Computed values

Calculations on InGa2Al2P5 (space group R3m) (on the lattice of InGa2Al2As5) with GGA-PBE yield a hole eff. mass (directional harmonic avg.) of 0.177 m_e.

With HSE, we obtain for MgSiN2 (space group No. 156) ((0001) in-plane biaxial strain of +1.5%, no out-of-plane cell relaxation) a calculated E_g (direct) of 2.531 eV. In experiments on MgSiN2 (Pna21), the smallest direct gap is 6.35 eV (film, optical transmittance).

With SevenNet-0 (machine-learned potential), we obtain for Cu5NiSn2 (space group No. 25) a lowest Γ-point phonon frequency excluding acoustic modes (imaginary reported as negative) of 68.10 cm^-1.

Calculations on Mg7Li (space group P-6m2) (-1.5% biaxial strain in the (0001) plane) with MEAM (force field) yield a volume per atom of 22.3 Å³ per atom.